First-principles data

Crystal, Symmetry, Case, Functional, Remark, Electron effective mass m* [m0], lab value
HfGeO4 (hafnium germanate), "Cmmm, No. 65", -, PBE+U, -, 0.32, -
NaNbO3, Amm2, -, GLLB-SC, -, 0.60, -
CuAu-ordered InGaP2, P-4m2, -, DFT-PBEsol, -, 0.08, "InGaP2 (alloy, F-43m): electron mass = 0.092 m_e (film, optically detected cyclotron resonance)"
SnSe2 (tin diselenide), -, "2D slab, +1.5% in-plane biaxial strain", DFT-PBEsol, -, 0.32, -
ferroelectric sodium nitrite, -, "ε_[010] = +0.8%, uniaxial", DFT-PBEsol, -, 2.89, -
YNbO4 (yttrium niobate), "P2/c, No. 13", -, WC, -, 1.91, -
Y2ScInN4, "Cm, No. 8", -, LDA (VWN), -, 0.37, -
inverse spinel Mg2SnO4, Imma, +4.5% shear strain between [010] and [001], LAK, -, 0.32, -
K2CaSiO4, "I-42m, No. 121", -, DFT-r2SCAN, -, 0.51, -
rorisite (CaFCl), "P4/nmm, No. 129", biaxially strained by +1.2% in the (100) plane, DFT-r2SCAN, -, 0.66, -
Mg3Zn3W2N8, "Pm, No. 6", "ε_biax = +3% in the (001) plane, all other strains zero", DFT-PBE, -, 1.07, -
Al4B3P7, "Cm, No. 8", biaxially strained by -0.5% in the (001) plane, DFT-PBE, doubtful, 0.42, -
MgZnSSe, "P3m1, No. 156", -, DFT (LDA), -, 0.17, -
SrPbNd4O8, "Amm2, No. 38", -, DFT-r2SCAN, doubtful, 2.36, -
K2CaC2O6, "R-3m, No. 166", "ε_biax = -1.5% in the (0001) plane, all other strains zero", SCAN, -, 0.81, -
InSc3AlN5, "Cm, No. 8", -, DFT-PBEsol, -, 0.50, -
K3Cl2I, P-6m2, at 6 GPa, DFT-r2SCAN, -, 0.44, -
h-BN, P63/mmc, -, DFT (LDA), -, 0.51, -
MnPO3, "C2/m, No. 12", -, DFT-PBE, -, 2.21, -
WMoS4, "Cm, No. 8", "ε_biax = -3.6% in the (100) plane, all other strains zero", r²SCAN+D3(BJ), doubtful, 0.48, -
Ga2AlN3, "Imm2, No. 44", "ε_[010] = -1%, uniaxial", DFT-r2SCAN, -, 0.23, -
geikielite (MgTiO3), R-3, -, DFT-PBE, doubtful, 3.64, -
rutile magnesium fluoride, "P4_2/mnm, No. 136", "ε_[110] = +1.6%, uniaxial", DFT-r2SCAN, -, 0.53, -
AsI3 (arsenic triiodide), "R-3, No. 148", -, r²SCAN+D3(BJ), -, 0.69, -
GeSn2N4, "Pm, No. 6", -, DFT-PBE, doubtful: the gap is so narrow that the bands may be inverted, 0.12, -
WMo3Se6Te2, "P3m1, No. 156", "ε_[1-100] = -2%, uniaxial", rev-vdW-DF2, doubtful, 0.54, -
Y2TaNbO8, "P2, No. 3", 8 GPa, DFT-r2SCAN, "doubtful: the k-points may have missed a band edge, or a crossing of bands", 3.82, -
Mg2TiGeO6, "R3, No. 146", biaxially strained by +1.5% in the (0001) plane, DFT-PBEsol, -, 1.31, -
Ge2BiSbTe5, "P1, No. 1", "P1 ordered phase, 56% dissimilar pairs", DFT-r2SCAN, -, 0.14, -
WMoO6, "P4cc, No. 103", "ε_[001] = +1.5%, uniaxial", AM05, doubtful, 0.23, -
GeS, -, sheet, DFT-r2SCAN, doubtful: it relaxed to a cell whose proportions differ from the given one's by over 8%, 0.59, -
ScAlO3 (scandium aluminate), "R32, No. 155", -, DFT-r2SCAN, -, 2.00, -